According to Tersoff (force field), wurtzite gallium arsenide (+2.4% [11-20] uniaxial strain) has a volume of 22.8 Å³ per atom. Experimentally, unstrained GaAs (F-43m) has a volume of 22.59 Å³/atom (diffraction).

At the PBE level, ordered Sc<sub>0.8</sub>In<sub>0.2</sub>N (R-3m) ((0001) biaxial strain, ε = -0.8%) shows a calculated smallest direct gap of 1.358 eV.

At the PBE level, zinc blende Si<sub>0.5</sub>Ge<sub>0.5</sub> shows a volume of 22.1 Å³ per atom.

At the LDA level, Nb (Fm-3m) shows a density of states within about 0.2 eV of the Fermi level of 1.515 states/eV per atom and a mean Fermi velocity of 5.137 10⁵ m/s.

At the PBE level, cubic CaVO<sub>3</sub> (pressure: 12 GPa) (remark: doubtful) shows a largest spin moment on one atom of 0.297 μB.

According to MACE-MPA-0 (machine-learned potential), LiLa<sub>2</sub>ZnTl<sub>2</sub> (P-6m2) (remark: without LO-TO splitting) has a highest zone-center phonon frequency of 299 cm⁻¹.

According to vdW-DF-C09, TiSnS<sub>4</sub> (P3m1) (-2.25% strain along [11-20], no Poisson relaxation) (remark: doubtful: the gap is so narrow that the bands may be inverted) has a mean electron effective mass of 0.65 electron masses.

At the LDA level, VWSe<sub>4</sub> (P-6m2) (with the lattice vectors of TaWSe<sub>4</sub>) shows a net magnetic moment of 0.12 μB per atom.